Simulation summary

| Compound | Symmetry | System | Method | Remark | Result | expt. |
|---|---|---|---|---|---|---|
| Sr23CaSn4O32 | Cmmm | - | r²SCANh | - | net spin moment 0.00 μB/atom | - |
| B₂FGdO₄ | P2₁/c | - | an estimate of Ce³⁺'s light (r²SCAN+U ΔSCF and a learned potential's force constants, scaled to measurement) | - | estimated photon energy of 5d → 4f emission from trivalent cerium 3.37 eV | - |
| CoSc₂Zr | Pnma | - | DFT (r2SCAN) | - | net spin moment 0.00 μB/atom | - |
| AgZnGaTe3 | Cm | - | an optimally tuned hybrid (PBE-based) | - | tuned short-range Fock exchange fraction α 29.8 %; second central moment of the Wannier function used in the tuning procedure 3.25 Å² | - |
| Bi₁₂CoO₂₈Ta₃ | P1 | - | DFT (r2SCAN) | - | V/N 14.5 Å³/atom | - |
| Fe₄GaO₁₂Y₃ | I4̄2d | - | r²SCAN+U | - | highest magnetic moment on any atom 3.99 μB; J_s 0.00 T; E(lowest non-FM order) − E(FM) -160 meV per magnetic atom | Fe4GaO12Y3 (garnet, Ia-3d): saturation magnetisation = 0.04 T |
| Cd2P2O7 | C2/m | - | hybrid DFT (HSE06) | - | theoretical band gap 4.93 eV | - |
| Co3Al2B2 | Cmmm | (111) surface, no spin | r²SCAN+rVV10 | - | work function φ 4.97 eV | - |
| Ba2NbN3 | C2/c | - | DFT (r2SCAN) | - | net spin moment 0.00 μB/atom | - |
| Bi₈Ga₁₆MoS₃₁ | P1 | - | r²SCANh | - | theoretical fundamental gap including spin–orbit effects 1.35 eV; calculated density 4.67 g/cm3; E_compound − E_competing phases 94 meV/atom | - |
| HoZrCo4 | F-43m | - | DFT (r2SCAN) | 4f moments left out | highest magnetic moment on any atom 1.34 μB; J_s 0.48 T; abs((N_↑ − N_↓)/(N_↑ + N_↓)) at E_F 23 %; E(lowest non-FM order) − E(FM) 36 meV per magnetic atom | - |
| InKS₂ | P6₃/mmc | - | DFT (r2SCAN) | - | V/N 24.0 Å³/atom | InKS2 (C2/c): volume = 27.91 Å³/atom (diffraction) |
| Li₁₆Mn₇O₄₈SiTe₈ | R3 | - | r²SCAN+U | - | net spin moment 0.26 μB/atom | - |
| Sr16SnV7O32 | C2/m | - | HSEsol | - | V/N 13.0 Å³/atom | - |
| BiSbTe₃ | R3m | - | optB86b-vdW | - | area-normalized exfoliation energy 24.5 meV/Å² | - |
| ordered Zr₀.₅Ti₀.₅As | P6₃mc | - | DFT (r2SCAN) | - | net spin moment 0.00 μB/atom | - |
| lutetium chromite | Pnma | - | r²SCAN+U | - | shear modulus 108 GPa; Young's modulus E 278 GPa | - |
| CaSn₄Te₅ | I4/mmm | - | rev-vdW-DF2 | - | theoretical minimum direct band gap 0.35 eV | - |
| BrKO₂S | Pmmn | - | r²SCAN+rVV10 | - | heat of formation -1.47 eV/atom | - |
| Ho2NiAl8 | P4/mmm | (113) surface, no spin | DFT (r2SCAN) | - | work function φ 4.21 eV | - |
| N₂SeZr₂(0001) surface | P6₃/mmc | - | DFT (r2SCAN) | - | VBM depth below vacuum 6.29 eV | - |
| barium aluminum borate difluoride | P6̄2c | - | DFT (r2SCAN) | - | theoretical band gap 7.21 eV | optical gap = 7.52 eV (UV absorption edge) |
| RhZn | Pm-3m | - | DFT (r2SCAN) | - | V/N 13.3 Å³/atom | - |
| BeCdP₄Sn₂ | I4̄ | - | hybrid DFT (HSE06) | - | net spin moment 0.00 μB/atom | - |